| Crystal | Symmetry | System | Functional | Calculated bandgap [eV] | experimental value |
|---|---|---|---|---|---|
| monoclinic SnGeSi<sub>2</sub>C<sub>4</sub> | Pm, monoclinic | - | DFT (PBEsol) | 0.86 | - |
| hexagonal CaMg<sub>4</sub>Y | P-6m2, hexagonal | - | PW91 | 0.00 | - |
| orthorhombic Sn<sub>2</sub>SiGeO<sub>8</sub> | Immm, orthorhombic | - | HSE06 hybrid DFT | 3.29 | - |
| CsBiF6 | R-3 | (11-20) surface, 4.0 Å film | HSE06@PBE | 5.68 | - |
| trigonal ZnSiN<sub>2</sub> | P3m1, trigonal | (11-20) slab, film thickness 9.1 Å | optB88-vdW | 1.01 | - |
| orthorhombic LiB<sub>2</sub>C<sub>4</sub> | Amm2, orthorhombic | - | PBEsol+D3 | 0.00 | - |
| LuLaTe6 | Amm2 | - | vdW-DF-C09 | 0.00 | - |
| PbSe | Cmcm | sheet, 4 layers | PBE0@PBE | 1.97 | bulk PbSe (Fm-3m): band gap 0.27 eV (powder, diffuse reflectance) |
| BiSbSe3 | R3m | - | PBEsol+D3 | 0.00 | - |
| beta-PbO | Pbcm, orthorhombic | 2D form, 2 ML | PBE+D3(BJ) | 2.39 | bulk PbO (massicot (β), Pbcm): band gap 2.8 eV (approximate value) |
| Ge<sub>4</sub>H | - | 2D form, chlorine replacing the outermost hydrogen | HSE06 hybrid DFT | 0.86 | - |
| orthorhombic PtNiGe<sub>2</sub> | Pmc2<sub>1</sub>, orthorhombic | (010) slab, film thickness 12.1 Å | r2SCAN+rVV10 | 0.00 | - |
| monoclinic HfS<sub>3</sub> | P2<sub>1</sub>/m, monoclinic | 2D form, 2 ML | DFT (PBEsol) | 0.91 | bulk HfS3 (ZrSe3 type, P21/m): optical gap 1.95 eV (diffuse reflectance spectroscopy) |
| monoclinic Mg<sub>2</sub>ZnSi<sub>3</sub>N<sub>6</sub> | Cm, monoclinic | (010) slab, film thickness 9.2 Å | r2SCAN meta-GGA | 1.78 | - |
| β-Si<sub>3</sub>N<sub>4</sub> | - | - | PBE0@PBE | 6.42 | Si3N4 (amorphous): band gap 5.0 eV (stoichiometric) |
| orthorhombic TaNbW<sub>2</sub>O<sub>8</sub> | Cmm2, orthorhombic | - | LAK | 0.00 | - |
| rhombohedral BiSbTe<sub>3</sub> | R3m, rhombohedral | 2D form, 3 ML | HSE06@PBE | 0.56 | - |
| trigonal SrAl<sub>2</sub>Si<sub>2</sub> | P-3m1, trigonal | (11-20) slab, film thickness 6.3 Å | DFT (PBE) | 0.00 | - |
| orthorhombic MnCoB<sub>4</sub> | Pmm2, orthorhombic | (110) slab, film thickness 9.4 Å | DFT-LDA | 0.00 | - |
| Cd2SSeTe2Zn2 | Pm, No. 6 | - | HSE03 | 0.92 | - |
| Li2SbNbO6 | Amm2 | (010) surface, 6.6 Å film | PW91 | 2.19 | - |
| trigonal CdZnTe<sub>2</sub> | P3m1, trigonal | (11-20) slab, film thickness 8.8 Å | PBE0@PBE | 3.19 | - |
| cuprostibite (Cu<sub>2</sub>Sb) | - | (001) slab, film thickness 12.3 Å | DFT (PBE) | 0.00 | bulk Cu2Sb (P4/nmm): band gap 0 eV (a metal, no gap) |
| monoclinic GeP | C2/m | - | rev-vdW-DF2 | 0.36 | band gap 0.9 eV |